First-principles data

Formula & Space group & System & Theory & Remark & Result & measured \\
\hline
Cu2CaGeS2Se2 & C2 & - & MACE-MPA-0 (machine-learned potential) & - & lowest optical phonon at the zone centre (negative if imaginary) 51.82 cm⁻¹ & - \\
Bi2 Ca1 O6 Sn1 & #187 & - & PBEsol & - & volume 15.5 Å³ per atom & - \\
La2 Sc1 Se9 Y3 & #156 & - & SevenNet-0+D3(BJ) (machine-learned potential) & - & shear modulus (Hill average) 14.18 GPa; Young's modulus (Hill average) 39.02 GPa; elastic constant C11 84.51 GPa; elastic constant C12 62.09 GPa; elastic constant C13 52.54 GPa; elastic constant C33 46.55 GPa & - \\
barium zinc oxide & #152 & under biaxial strain of -2.4% in the (10-10) plane & mBJ & - & theoretical band gap 4.22 eV & - \\
C6H8Cl6Cu2N4 & #2 & (001) plane strained biaxially by -2.4%, remaining dimensions unchanged & PBEsol+DMFT & not the ground state & largest lasting moment of a d shell in the paramagnet 0.039 μB; largest instantaneous moment of a d shell 0.255 μB; mass enhancement of the quasiparticles 1.003 & - \\
Pu1 Ru2 Si2 & #69 & under biaxial strain of +2.4% in the (001) plane & PBEsol & not the ground state & lattice constant a 5.925 Å; lattice constant b 5.947 Å; lattice constant c 9.447 Å; density 10.02 g/cm³; mean distance to the nearest neighbour 2.538 Å; shortest distance from Pu to its first shell of neighbours 3.160 Å & - \\
Fe1 Se2 Tl1 & #12 & -3% [010] uniaxial strain & MACE-MPA-0 (machine-learned potential) & not the ground state & volume 25.2 Å³ per atom & unstrained Fe1 Se2 Tl1 (C2/m): volume = 25.75 Å³/atom (diffraction) \\
In2 N1 P1 & #160 & - & PBEsol & - & density of states within about 0.2 eV of the Fermi level 0.129 states/eV per atom & - \\
chromium diarsenide & #58 & - & rSCAN & not the ground state & net magnetic moment 0.96 μB per atom & - \\
Sr2Pt3Ag4 & Fmmm & - & PBEsol & - & lowest optical phonon at the zone centre (negative if imaginary) 35.50 cm⁻¹ & - \\
thortveitite-type indium pyrosilicate & - & under biaxial strain of -3% in the (010) plane & MACE-MPA-0 (machine-learned potential) & - & energy relative to the unstrained cell 16.56 meV/atom; mean in-plane stress, positive in tension -7.173 GPa & - \\
Al2 Ta1 & #181 & - & AM05 & - & density of states within about 0.2 eV of the Fermi level 0.686 states/eV per atom & - \\
Hf1 Si4 Ti1 Zr4 & #83 & under biaxial strain of +2% in the (001) plane & PBEsol & - & volume 18.0 Å³ per atom & - \\
Co1 Hf3 Ni2 Si3 & #156 & - & HSE06 & doubtful: it includes the strain energy of another functional's geometry & formation energy -0.43 eV per atom & - \\
Co2 Fe9 Pd1 & #123 & - & LDA & - & lowest optical phonon at the zone centre (negative if imaginary) 133.1 cm⁻¹ & - \\
Al2 Mg1 Ni5 & #139 & - & PBEsol & - & density of states within about 0.2 eV of the Fermi level 0.604 states/eV per atom & - \\
C4 Ge5 Si1 & #44 & at a pressure of 9 GPa & r²SCAN & - & volume 13.0 Å³ per atom & - \\
Ag8 Cu1 & #12 & under biaxial strain of +3% in the (100) plane & EAM (force field) & - & volume 17.1 Å³ per atom & - \\
Ni8 V1 & #139 & - & rev-vdW-DF2 & - & density of states within about 0.2 eV of the Fermi level 1.295 states/eV per atom; spin polarisation near the Fermi level -24.20 %; largest spin moment on one atom 0.182 μB & - \\
Na2H2Te & C2/c & - & HSE06 & - & elastic Debye temperature 214.5 K & - \\
Ge1 Si1 & #187 & under biaxial strain of +0.75% in the (10-10) plane & PET-MAD-S 1.6 (machine-learned potential) & - & lowest optical phonon at the zone centre (negative if imaginary) 65.75 cm⁻¹ & - \\
Al4 Ga4 S1 Se7 & #156 & at a pressure of 1.5 GPa & HSE06+D3 & - & volume 23.4 Å³ per atom & - \\
Al3 Co1 Ir2 & #123 & - & PBEsol & - & formation energy -0.85 eV per atom & - \\
Ag2 Al1 Ti1 & #123 & same cell size and shape as TiCu2Al & PBEsol+DMFT & - & largest lasting moment of a d shell in the paramagnet 0.460 μB; largest instantaneous moment of a d shell 1.725 μB; mass enhancement of the quasiparticles 1.391 & - \\